## cubic calcium metasilicate perovskite in Pm$\bar{3}$m, #221, +1% [001] uniaxial strain
HSE06 hybrid DFT results
average volume per atom: 9 Å³ per atom
experiment: unstrained CaSiO3 (P-1): volume 13.23 Å³/atom (diffraction)

## cubic BaFeO$_3$ in Pm$\bar{3}$m, #221
rVV10+U results
average volume per atom: 13 Å³ per atom
experiment: BaFeO3 (R3m): volume 13.08 Å³/atom (293 K, diffraction)